With DFT-PBEsol, we obtain for Mg2LaY2 intermetallic (Cmcm) a lowest optical phonon at the zone centre (negative if imaginary) of 19.58 cm⁻¹.
Calculations on the Ir_Ni defect in hcp nickel (P63/mmc) (x_Ir = 4.17%) with DFT-PBEsol yield a lattice constant a of 2.462 Å, a lattice constant c of 4.038 Å, a mean distance from the doped site to its 12 nearest neighbours of 2.492 Å and a change in volume per atom of 1.837 %.
With DFT-PBEsol, we obtain for RhCo3 intermetallic (Pm-3m) an elastic constant C12 of 184.2 GPa, an elastic constant C44 of 163.4 GPa, a largest spin moment on one atom of 1.678 μB, a Poisson's ratio (Hill average) of 0.288, a longitudinal speed of sound in a polycrystal of 6.055 km/s and a transverse speed of sound in a polycrystal of 3.303 km/s.
Calculations on CoPd3Se6 (cobalt palladium selenide) (R-3) with OFR2 yield a formation energy of -0.33 eV per atom.
With DFT-PBEsol, we obtain for Mg3MoN3 (magnesium molybdenum nitride) (Cmcm) a bulk modulus of 125 GPa.
Calculations on the Mg_Ag defect in Pt6AgSn intermetallic (P4/mmm) (1/4 substitution) with r2SCAN+SOC yield a substitution energy of -2.61 eV.
Calculations on the (11-20) surface of BaTaRhO6 (P312) (7.9 Å film) with DFT-r2SCAN yield a mean distance to the nearest neighbour of 1.935 Å, a distance between the film's outermost nuclei of 7.782 Å and a shortest distance between two atoms of 1.705 Å.
With DFT-HSE06, we obtain for a neutral Zr-on-Mo antisite (site 1 of 3) in Zr2TiMo3N6 (P312) (36-atom cell) a density of states within about 0.4 eV of the Fermi level of 0.239 states/eV per atom.
Calculations on As4 Ga4 In1 P1 (Imm2) with DFT-PBEsol yield a mean electron effective mass of 0.03 electron masses.
With DFT-HSE06, we obtain for SrCa5Se6 (C2/m) a calculated smallest direct gap of 3.690 eV.
Calculations on the Se1 Te2 Zn3(10-10) surface (P63mc) (10.9 Å thick) with DFT-r2SCAN yield an electron affinity of 3.61 eV.
With DFT-PBEsol, we obtain for a neutral Tl vacancy in TlPdF3 (Pm-3m) (40-atom cell, from the pure elements) a formation energy of 1.37 eV.
Calculations on Li2Ba2ThS5 (lithium barium thorium sulfide) (C2/m) with DFT-PBEsol yield a volume of 24.1 Å³ per atom.
With DFT (LDA), we obtain for the Na_K defect in H1 K1 O1 (P21/c) (1/24 substitution) (remark: doubtful: it includes the strain energy of another functional's geometry) a substitution energy of 0.24 eV.
Calculations on Ni4Co8PdPt3 intermetallic (P3m1) with DFT-PBEsol yield a longitudinal speed of sound in a polycrystal of 5.569 km/s, a transverse speed of sound in a polycrystal of 2.948 km/s and an elastic Debye temperature of 430.5 K.
Calculations on Ti2CrAg intermetallic (P4/mmm) with DFT-PBEsol yield a formation energy of -0.04 eV per atom.
With DFT-PBEsol, we obtain for Ge3 Pb1 Te12 (I4/mmm) a density of states within about 0.4 eV of the Fermi level of 0.418 states/eV per atom.
Calculations on the Ba_i^{0} defect in Ba2Au intermetallic (I4/mmm) (calculated in a cell of 27 atoms) with vdW-DF2 yield a density of states within about 0.4 eV of the Fermi level of 0.982 states/eV per atom.
Calculations on the Sb_Ta defect (site 2 of 4) in C1 N3 Nb4 Ta4 (P3m1) (1/16 substitution) with DFT-HSE06 yield a density of states within about 0.4 eV of the Fermi level of 0.344 states/eV per atom.
With HISS+SOC, we obtain for the (001) surface plane of CsKO (cesium potassium oxide) (C2/m) (20.3 Å thick) an ionization potential of 2.66 eV.
Calculations on the V_Mn^{0} defect in MnIr7 intermetallic (I4/mmm) (calculated in a cell of 32 atoms) with DFT-PBEsol yield a density of states within about 0.4 eV of the Fermi level of 0.993 states/eV per atom, a spin polarisation near the Fermi level of 7.38 %, a net spin moment of the cell of 2.08 μB and a largest spin moment on one atom of 2.602 μB.
With rev-vdW-DF2, we obtain for Rh2O3(II)-type alumina a calculated widest gap near the Fermi level of 5.825 eV and a calculated gap between filled and empty levels of 5.825 eV. In the lab, Al2O3 (phase not stated) shows a band gap of 8.8 eV (approximate).
With DFT-HSE06, we obtain for TaNO (C2/m) a lattice constant a of 13.04 Å, a lattice constant b of 3.854 Å and a lattice constant c of 6.704 Å. Experimentally, TaNO (C2/m) has a = 12.931, b = 3.874, c = 6.698 Å (powder X-ray diffraction, on the paper's own axes).
Calculations on a thin film exposing the (0001) face of CrAl3 intermetallic (roughly 9 Å in thickness, outermost Al sites occupied by In) with MS0 (remark: doubtful) yield a work function of 4.06 eV.
With DFT (LDA), we obtain for the (11-20) surface of BaAlSnH (P3m1) (9.1 Å film) (remark: doubtful: it includes the strain energy of another functional's geometry) a surface energy of 0.89 J/m².
Calculations on the (110) surface plane of MgAgP (magnesium silver phosphide) (F-43m) (10.7 Å thick) with rSCAN (remark: doubtful: it includes the strain energy of another functional's geometry) yield a surface energy of 0.77 J/m².
Calculations on the (010) surface plane of RhPtGe2 (rhodium platinum germanide) (Pmn21) (5.5 Å thick) with DFT-PBEsol yield a surface energy of 2.02 J/m².
With DFT (LDA), we obtain for CaNiGe (P4/nmm) (remark: doubtful: it includes the strain energy of another functional's geometry) a formation energy of -0.62 eV per atom.
Calculations on ScTa2Ru intermetallic (Immm) with DFT-HSE06 (remark: doubtful: it includes the strain energy of another functional's geometry) yield a formation energy of -0.35 eV per atom.
With DFT-PBEsol, we obtain for VFe2S4 (vanadium iron sulfide) (Cm) a density of states within about 0.4 eV of the Fermi level of 0.703 states/eV per atom and an energy of mixing from V3S4 and Fe3S4 in the C2/m structure of -23.72 meV/atom.
With DFT-r2SCAN, we obtain for the Al_Sn defect in In2 O8 Sn1 Te1 (Cmmm) (1/4 substitution) a substitution energy of -0.95 eV.
Calculations on the Te_Se^{0} defect (next to 2 Mo and 1 Nb) in a sheet of Mo2 Nb1 Se4 Te2 (27 atoms per supercell, pure elements as reference) with OFR2 (remark: doubtful: it includes the strain energy of another functional's geometry) yield a formation energy of 0.57 eV.